Calculated properties

r2SCAN meta-GGA predicts that rhombohedral PbZrO3 (R3c) has a formation energy of -2.7 eV per atom.
r2SCAN+rVV10 gives Be(OH)2 (C2) a volume of 7 Å³ per atom. In the lab, Be(OH)2 (P212121) shows a volume of 7.39 Å³/atom (245 K, diffraction).
r2SCAN meta-GGA gives NdLuO2Se (Pnnm) (remark: 4f moments left out) a net magnetic moment of 0.0 μB per atom.
Our DFT code (PBEsol) predicts that Si: the Si(001) surface with 1 N and 3 H added, structure 906f88 has an energy from the start of 0.69 eV.
Our DFT code (PBEsol) gives ZrO2: monoclinic ZrO2 with 2 N and 3 H added, in charge state +1, structure da7dd2 an energy from the start of 0.62 eV.
DFT (PBE) gives B2 ScRu(110) (Pm-3m) a surface energy of 1.8 J/m².
r2SCAN meta-GGA predicts that Ti4Al2CN (P-3m1) has a density of 4.19 g/cm³, an energy above competing phases of 4 meV/atom, a cohesive energy of 5.83 eV/atom and a states at Fermi level of 0.52 per eV per atom. In the lab, Ti2AlC0.5N0.5 (alloy, hexagonal, P63/mmc) shows a density of 4.2 g/cm³ (polycrystal, experimental density).
r2SCAN+rVV10 gives CaCdN (P4/nmm) a volume of 17 Å³ per atom.
r2SCAN meta-GGA gives PrFe2Si2 (I4/mmm) (remark: 4f moments left out) a largest atomic moment of 2.68 μB, a magnetisation of 0.71 T, a size of the spin polarisation at Fermi level of 6 % and a lead of parallel spins over the best other order of 18 meV per magnetic atom.
vdW-DF-cx predicts that La2GeI2 (P-3m1) has a volume of 37 Å³ per atom. When La2GeI2 (P-3m1) is measured, the volume is 37.29 Å³/atom (diffraction).
VASP (LAK) predicts that Al3InP3As on Ge at −1.6% strain, cation first (remark: positive if it keeps its carrier in the second material) has a valence band offset of 1.62 eV and a conduction band offset of -0.255 eV.
PBEsol interface lineup with HSE06 bulk band edges including spin-orbit coupling predicts that B-type CoSi2/Si (doping 3 × 10²⁰ cm⁻³) has an electron barrier of 0.670 eV.